Calculated properties

Pt10AuAlAsP [Pmm2, No. 25] / PET-MAD-S 1.6 (machine-learned potential) / volume per atom 15.7 A^3/atom
MgSiTe3 [R3m, No. 160] / rVV10 / volume per atom 28.4 A^3/atom
NaLi3Nb4O12 [R3] / SevenNet-l3i5 (machine-learned potential) / volume per atom 11.6 A^3/atom
In4SbAs3 [Cm, No. 8] / r²SCAN / volume per atom 30.1 A^3/atom
Tl9Sb2AsS9 [P3m1, No. 156] / MACE-MPA-0 (machine-learned potential) / volume per atom 30.0 A^3/atom
cesium tin(IV) chloride [I4/mmm, No. 139] / PET-OMAD-S (machine-learned potential) / volume per atom 30.8 A^3/atom; vs measured: Cs2SnCl6 (Fm-3m): volume 30.78 Å³/atom (diffraction)
Mg3NiO4 [Pm-3m] / MACE-MPA-0 (machine-learned potential) (remark: not the ground state) / volume per atom 9.6 A^3/atom
lithium fluoride [Fm-3m, No. 225] / GGA-PBE / volume per atom 8.4 A^3/atom; vs measured: volume 8.17 Å³/atom (diffraction)
Al2Sc4InGaN8 [Cmmm, No. 65] / SevenNet-l3i5 (machine-learned potential) / volume per atom 10.8 A^3/atom
InAl4GaAs6 [P3m1, No. 156] / GGA-PBEsol (remark: doubtful) / volume per atom 23.7 A^3/atom
wurtzite GaP [P63mc] / PBEsol+D3(BJ) / volume per atom 20.1 A^3/atom; vs measured: GaP (F-43m): volume 20.24 Å³/atom (diffraction)
L10 CuNi / MEAM (force field) / volume per atom 11.4 A^3/atom
CuNiS2 [P3m1] / r²SCAN / volume per atom 15.6 A^3/atom
CuAu-ordered Ga2SbAs [P-4m2] / GGA-PBE / volume per atom 26.8 A^3/atom
HfZrGe2O8 [I-4, No. 82] / GGA-PBE / volume per atom 10.7 A^3/atom
In2NAs [P3m1, No. 156] / PET-OMat-S (machine-learned potential) / volume per atom 22.3 A^3/atom
zinc-blende mercury selenide [F-43m, No. 216] / DFT-LDA / volume per atom 28.3 A^3/atom; vs measured: volume 27.98 Å³/atom (diffraction)
Na3LiS6 [Cm, No. 8] / GGA-PBEsol / volume per atom 20.1 A^3/atom
Ca2Ir2S5O [Amm2, No. 38] / SevenNet-l3i5 (machine-learned potential) / volume per atom 18.4 A^3/atom
calcium hexaboride [Pm-3m, No. 221] / GGA-PBEsol / volume per atom 10.1 A^3/atom; vs measured: volume 10.21 Å³/atom (diffraction)
BeTiB [P-6m2, No. 187] / PET-OMAD-S (machine-learned potential) / volume per atom 9.6 A^3/atom
Cr4MoW3N8 [P-3m1, No. 164] / GGA-PBE (remark: doubtful) / volume per atom 9.2 A^3/atom
In3P2Sb [Imm2, No. 44] / PBEsol+D3(BJ) / volume per atom 27.8 A^3/atom
hafnium germanate [Cmmm, No. 65] / r²SCAN / volume per atom 10.9 A^3/atom; vs measured: HfGeO4 (I41/a): volume 10.34 Å³/atom (diffraction)
Bi2Sb2SeTe5 [Pm, No. 6] / PBE+D3(BJ) / volume per atom 31.7 A^3/atom
MnZnBr4 [P2/m, No. 10] / rev-vdW-DF2 / volume per atom 25.8 A^3/atom
TiBiRu2O6 [R3, No. 146] / GGA-PBE / volume per atom 12.0 A^3/atom
TiGeSi [C2/c] / GGA-PBE / volume per atom 15.1 A^3/atom
InGaSbBi [R3m] / PET-OMat-S (machine-learned potential) / volume per atom 35.2 A^3/atom
Sc2AlInO6 [R3] / GGA-PBE / volume per atom 11.4 A^3/atom
Cd2ZnCl6 [C2/m, No. 12] / PET-OMat-S+D3(BJ) (machine-learned potential) / volume per atom 23.9 A^3/atom
ScAl2Ru3 [P-3m1, No. 164] / GGA-PBE / volume per atom 14.6 A^3/atom